DFT results

Crystal, Space group, expt., Method, Calculated energy gap [eV]
orthorhombic lanthanum aluminum oxide LaAlO₃, Imma, "LaAlO3 (rhombohedral perovskite, R-3c): band gap = 5.5 eV (single crystal, 300 K, VUV optical absorption)", PBE0@PBE, 6.30